Q: What does r²SCAN give for NiCuLa2O5 (space group C2/m)?
A: The volume is 12.9 Å³/atom.

Q: What does r2SCAN+U give for Cs2Co2O5 (space group Cmc21)?
A: The volume is 19.6 Å³/atom.

Task: estimate the PBE result for GaTa2C MAX phase.
Answer: volume 14.4 Å³/atom

As measured, CaC2 (P-1) has a volume of 16.32 Å³/atom (diffraction).
Q: What does r²SCAN give for CaC2 (space group Immm)?
A: The volume is 16.8 Å³/atom.

Task: estimate the r²SCAN result for Fe2Y3Si3 (space group Cmcm).
Answer: volume 18.9 Å³/atom

Task: estimate the r²SCAN result for Mo2CaN2 (space group R-3m).
Answer: volume 12.4 Å³/atom

Q: What does r²SCAN give for TcW3 (space group Fm-3m)?
A: The volume is 15.5 Å³/atom.

Task: estimate the r2SCAN+rVV10 result for PaCsSe3 (space group P6_3/mmc).
Answer: volume 35.7 Å³/atom

Q: What does PBE give for Al3Pt (space group Pm-3n)?
A: The volume is 15.5 Å³/atom.

Q: What does r2SCAN+rVV10 give for MoRuF6 (space group R-3)?
A: The volume is 12.6 Å³/atom.

Q: What does r2SCAN+U give for Ni7O8 (space group Cmmm)?
A: The volume is 9.5 Å³/atom.

Q: What does PBEsol give for CrTiAs2 (space group P-3m1)?
A: The volume is 16.2 Å³/atom.

Q: What does PBE give for TaGdB3 (space group P2_1/m)?
A: The volume is 12.2 Å³/atom.

Task: estimate the r2SCAN+rVV10 result for TiRuO4 (space group I41md).
Answer: volume 10.5 Å³/atom

Task: estimate the r2SCAN+U result for CoZnF5 (space group C2/c) (spin-restricted).
Answer: volume 11.3 Å³/atom

Task: estimate the r2SCAN+rVV10 result for Pa3LiSb5 (space group P6_3/mcm) (spin-restricted).
Answer: volume 24.7 Å³/atom

Q: What does r²SCAN give for Au7Pd2P (space group Cmcm)?
A: The volume is 16.9 Å³/atom.

Task: estimate the r2SCAN+rVV10 result for SrOHF (space group P3m1).
Answer: volume 15.4 Å³/atom

Task: estimate the r2SCAN+rVV10 result for LuNaTe2 (space group R-3m).
Answer: volume 30.1 Å³/atom

Task: estimate the r²SCAN result for Be2SiS4 (space group I-42m).
Answer: volume 17.1 Å³/atom

Measurements on BaMoP2O8 (C2/m) find a volume of 14.06 Å³/atom (diffraction).
Task: estimate the r²SCAN result for yavapaiite-type BaMoP2O8.
Answer: volume 14.2 Å³/atom

Q: What does r2SCAN+U give for PaLuCeO6 (space group P-3m1)?
A: The volume is 13.3 Å³/atom.

Task: estimate the r2SCAN+rVV10 result for BiCs3Br6 (space group Fm-3m).
Answer: volume 46.4 Å³/atom

Q: What does r2SCAN+rVV10 give for PaPo2 (space group P4/nmm) (spin-restricted)?
A: The volume is 32.1 Å³/atom.

Task: estimate the r²SCAN result for Cu5Zr2 (space group R-3m).
Answer: volume 15.0 Å³/atom

As measured, RhTiAs (Pnma) has a volume of 14.88 Å³/atom (diffraction).
Task: estimate the r²SCAN result for RhTiAs (space group Pnma).
Answer: volume 14.9 Å³/atom

In the lab, TaInSr2O6 (C2/m) shows a volume of 13.61 Å³/atom (diffraction).
Task: estimate the r²SCAN result for TaInSr2O6 (space group C2).
Answer: volume 13.5 Å³/atom

In experiments on BiBa2SbO6 (R-3), the volume is 15.66 Å³/atom (diffraction).
Q: What does r2SCAN+rVV10 give for rhombohedral BiBa2SbO6 (spin-restricted)?
A: The volume is 15.6 Å³/atom.

As measured, MnTe (P63/mmc) has a volume of 25.20 Å³/atom (diffraction).
Q: What does HSE06 give for alpha-MnTe?
A: The volume is 25.0 Å³/atom.

Experimentally, SrSO4 (Pnma) has a volume of 12.83 Å³/atom (diffraction).
Q: What does r²SCAN give for SrSO4 (space group P2_1/c)?
A: The volume is 13.3 Å³/atom.

Task: estimate the r2SCAN+rVV10 result for Rb2AgAsSe4 (space group I-42m).
Answer: volume 28.9 Å³/atom

Q: What does PBE give for CuCoY2 (space group Fm-3m)?
A: The volume is 19.9 Å³/atom.